Computed values

At the r2SCAN+rVV10 level, cubic Cs2 F6 Na1 Sb1 (space group Fm-3m) shows a formation energy from the elements of -2.85 eV per atom.
According to r2SCAN+rVV10, tetragonal lanthanum niobate (LaNbO<sub>4</sub>) (space group I4<sub>1</sub>/amd) has a formation energy from the elements of -3.37 eV per atom.
According to r2SCAN meta-GGA, rhombohedral Al1 Fe1 La2 O6 (space group R-3) has a formation energy from the elements of -3.18 eV per atom.
According to r2SCAN+U, triclinic Li1 O8 V4 (space group P1) has a formation energy from the elements of -2.41 eV per atom.
At the r2SCAN meta-GGA level, monoclinic ordered VI<sub>0.5</sub>Br<sub>1.5</sub> (space group Pc) shows a formation energy from the elements of -1.09 eV per atom.
At the r2SCAN meta-GGA level, Na2CaHfH8 (space group I-4) shows a formation energy from the elements of -0.43 eV per atom.
According to r2SCAN meta-GGA, orthorhombic Au1 Bi1 Y1 (space group Pnma) has a formation energy from the elements of -0.68 eV per atom.
According to r2SCAN+rVV10, monoclinic Ir1 S1 Si1 (space group P2<sub>1</sub>/c) has a formation energy from the elements of -0.72 eV per atom.
According to DFT (PBE), BiOF (space group P4mm) has a formation energy from the elements of -1.73 eV per atom.
At the DFT (PBE) level, ZrSi (space group Pnma) shows a formation energy from the elements of -0.94 eV per atom. When ZrSi (phase not stated) is measured, the formation enthalpy is -155 kJ/mol (298 K).
According to DFT (PBEsol), SrTcRhSi2 (space group I-4m2) has a formation energy from the elements of -0.71 eV per atom.
At the r2SCAN meta-GGA level, monoclinic Rb2 Te5 (space group C2/m) shows a formation energy from the elements of -0.65 eV per atom.
According to r2SCAN+U+rVV10, Mg2VCl6 (space group P-31m) has a formation energy from the elements of -1.98 eV per atom.
At the r2SCAN+U level, Li3Co3Cr2O8 (space group F222) shows a formation energy from the elements of -1.89 eV per atom.
According to r2SCANh, tetragonal K1 N2 Ta1 (space group I-42d) has a formation energy from the elements of -1.11 eV per atom.
According to r2SCAN meta-GGA, orthorhombic calcium metatantalate (CaTa<sub>2</sub>O<sub>6</sub>) (space group Cmc2<sub>1</sub>) has a formation energy from the elements of -3.25 eV per atom.
At the DFT (PBE) level, NbOF (space group R3m) shows a formation energy from the elements of -2.36 eV per atom.
According to r2SCAN+rVV10, monoclinic Al2 As5 Ga2 In1 (space group C2) has a formation energy from the elements of -0.48 eV per atom.
At the r2SCAN+rVV10 level, monoclinic Cs2 Se9 Sn4 (space group C2) shows a formation energy from the elements of -0.67 eV per atom.
According to r2SCAN+rVV10, monoclinic Br5 Cr1 Cu1 (space group C2/m) has a formation energy from the elements of -0.77 eV per atom.
According to r2SCAN meta-GGA, hexagonal Ir1 Th1 Zn1 (space group P-62m) has a formation energy from the elements of -0.80 eV per atom.
According to DFT (PBE), titanite-type CaSi<sub>2</sub>O<sub>5</sub> (space group C2/c) has a formation energy from the elements of -2.83 eV per atom. In experiments on CaSi2O5 (P-1), the formation enthalpy is -2483 kJ/mol (by high-temperature oxide melt calorimetry).
According to r2SCAN meta-GGA, Cs2CuBeF6 (space group P21/m) has a formation energy from the elements of -2.79 eV per atom.
At the r2SCAN meta-GGA level, triclinic Li4 O5 Os1 (space group P-1) shows a formation energy from the elements of -1.82 eV per atom.
According to r2SCAN+rVV10, tetragonal B4 C3 Ca3 Pd4 (space group I4/mmm) has a formation energy from the elements of -0.33 eV per atom.
According to r2SCAN+U, monoclinic Cu1 Mn1 Ni3 O5 (space group Cm) has a formation energy from the elements of -1.28 eV per atom.
According to r2SCAN meta-GGA, monoclinic Hg1 O6 Se2 Sr1 (space group P2<sub>1</sub>/c) has a formation energy from the elements of -1.34 eV per atom.
According to r2SCAN meta-GGA, rhombohedral europium oxyfluoride (EuOF) (space group R-3m) has a formation energy from the elements of -3.63 eV per atom.
According to DFT (PBE), orthorhombic Ag4 F4 K1 (space group Cmmm) has a formation energy from the elements of -1.26 eV per atom.
At the r2SCAN meta-GGA level, monoclinic Ni1 S8 Zr4 (space group C2/m) shows a formation energy from the elements of -1.67 eV per atom.
At the r2SCAN meta-GGA level, orthorhombic Cr1 P1 Ti1 (space group Pnma) shows a formation energy from the elements of -0.94 eV per atom.
At the r2SCAN meta-GGA level, monoclinic K1 O8 P2 Pt1 (space group C2/m) shows a formation energy from the elements of -1.79 eV per atom.